* NiPdTl12 [I4/mmm]: DFT-LDA (remark: doubtful: it includes the strain energy of another functional's geometry) formation energy 0.07 eV atom⁻¹
* Cr₃Rh₄ [#12]: HSE06 hybrid DFT (remark: doubtful: it includes the strain energy of another functional's geometry) formation energy 0.49 eV atom⁻¹
* Ba6Sn3Al2In [Cm]: vdW-DF (remark: doubtful: it includes the strain energy of another functional's geometry) formation energy -0.38 eV atom⁻¹
* Pb₃CdTe₄ [#65]: DFT-LDA formation energy -0.33 eV atom⁻¹
* Ag3AuSe2 [I4132]: PET-OMAD-S (machine-learned potential) formation energy -0.05 eV atom⁻¹; vs measured: formation enthalpy -77 kJ/mol (at 298 K, by galvanic cell measurements)
* ZrRhCuSi₂ [#119]: r²SCAN+SOC formation energy -0.78 eV atom⁻¹
* Cs₂TeCl₄Br₂ [#139]: HSE06 hybrid DFT formation energy -1.32 eV atom⁻¹
* CdSbO₂F [#11], sheet, 1 layer: rVV10 formation energy -1.48 eV atom⁻¹
* PbSiGe16C2 [Pm]: r2SCAN meta-GGA (remark: doubtful: it includes the strain energy of another functional's geometry) formation energy 0.33 eV atom⁻¹
* HgSb₂ [#141]: DFT (PBEsol) formation energy 0.08 eV atom⁻¹
* In2GaS4 [P21/m]: PET-OMat-S (machine-learned potential) (remark: doubtful: it includes the strain energy of another functional's geometry) formation energy -0.49 eV atom⁻¹
* NbPt₃Al₂ [#123]: DFT (PBEsol) formation energy -0.86 eV atom⁻¹
* Nb₃VRh₄In₂ [#38]: DFT (PBEsol) formation energy -0.34 eV atom⁻¹
* Zr₈Zn₂CdInC₄ [#44]: N12 (remark: doubtful: it includes the strain energy of another functional's geometry) formation energy -0.58 eV atom⁻¹
* CuPd₅AuSn [#38]: mBEEF (remark: doubtful: it includes the strain energy of another functional's geometry) formation energy -0.32 eV atom⁻¹
* La₂Pt₂SbP [#156]: DFT (PBEsol) formation energy -1.23 eV atom⁻¹
* MoTe₂ (molybdenum ditelluride), sheet: r2SCAN meta-GGA formation energy -0.28 eV atom⁻¹
* Pd3PtCu4 [Im-3m]: HSE06 hybrid DFT (remark: doubtful: it includes the strain energy of another functional's geometry) formation energy -0.20 eV atom⁻¹
* Mg4Zr4Cu3AgIn4 [P-43m]: BEEF-vdW (remark: doubtful: it includes the strain energy of another functional's geometry) formation energy -0.08 eV atom⁻¹
* CuAsTe3 [Cmc21]: r²SCAN+D4+SOC (remark: doubtful: it includes the strain energy of another functional's geometry) formation energy 0.03 eV atom⁻¹
* PtPd₅ [#12]: MACE-MPA-0 (machine-learned potential) formation energy -0.02 eV atom⁻¹
* Sc₃Ga [#221]: MS-PBEl (remark: doubtful: it includes the strain energy of another functional's geometry) formation energy -0.29 eV atom⁻¹
* BaMg₂Au [#160]: DFT (PBEsol) formation energy -0.38 eV atom⁻¹
* CaNbIr₂Al [#119]: SevenNet-0 (machine-learned potential) formation energy -0.60 eV atom⁻¹